First-principles data

Experiment gives unstrained LuH2 (Fm-3m) a volume of 10.62 Å³/atom (diffraction). CHGNet 0.3.0 (machine-learned potential) predicts that fluorite-type lutetium dihydride (biaxial ε∥ = +1%, (111) plane) has a volume per atom of 10.7 Å^3/atom.
PBEsol+D3(BJ) predicts that ordered Cd0.5Zn0.5Te [#115] (-1.6% uniaxial deformation along [001]) has a volume per atom of 29.6 Å^3/atom.
RPBE gives the yttrium aluminum oxide Y3AlO6 [#8] (P = 4 GPa) a volume per atom of 14.2 Å^3/atom.
In experiments on unstrained InS (Pnnm), the volume is 23.29 Å³/atom (diffraction). DFT-PBEsol gives indium monosulfide [#140] (+1.5% uniaxial deformation along [110]) a volume per atom of 24.3 Å^3/atom.